monoclinic CrTa2O5N [No. 8] was studied in r2SCAN+U, where its effective mass of electrons equals 1.20 m0. triclinic Cr(C3H6O)2(SCN)2 [No. 2] was studied in r2SCAN+rVV10, where its effective mass of electrons equals 4.70 m0. Within r2SCAN+rVV10, monoclinic Cs2ReBr4Cl2 [No. 12] is found to have an effective mass of electrons of 14.00 m0. Within r2SCAN+rVV10, trigonal CsBiCdCl6 (cesium bismuth cadmium chloride) [No. 149] is found to have an effective mass of electrons of 1.60 m0. cubic KCaIrH6 (potassium calcium iridium hydride) [No. 216] was studied in r2SCAN, where its effective mass of electrons equals 0.61 m0. Within r2SCAN+rVV10, CuMgScTe3 [P21/m] is found to have an effective mass of electrons of 0.50 m0. Within r2SCAN, orthorhombic TlCuPuS3 (thallium copper plutonium sulfide) [No. 63] is found to have an effective mass of electrons of 6.40 m0. monoclinic TlBS3 [No. 9] was studied in r2SCAN, where its effective mass of electrons equals 0.51 m0. Within r2SCAN+rVV10, triclinic Ba(NH3)2Se2 [No. 2] is found to have an effective mass of electrons of 0.70 m0. monoclinic NaGaAs (sodium gallium arsenide) [No. 12] was studied in r2SCAN, where its effective mass of electrons equals 0.15 m0. Within r2SCAN+rVV10, orthorhombic SrCaMgAsP [No. 36] is found to have an effective mass of electrons of 0.37 m0. Within r2SCAN+rVV10, monoclinic SnN2Se2 [No. 12] is found to have an effective mass of electrons of 0.48 m0. C8H18Cl2Cu2S2 [P21/c] was studied in r2SCAN+rVV10, where its effective mass of electrons equals 4.00 m0. Within r2SCAN+rVV10, rhombohedral Rb3NbTe3Se [No. 160] is found to have an effective mass of electrons of 1.10 m0. Zn2InGaO5 [P63/mmc] was studied in r2SCAN, where its effective mass of electrons equals 0.24 m0. In the lab, it shows an electron mass of 0.2 m_e (Seebeck coefficient against carrier density). Within r2SCAN+rVV10, C14H10O10 [P-1] is found to have an effective mass of electrons of 2.50 m0.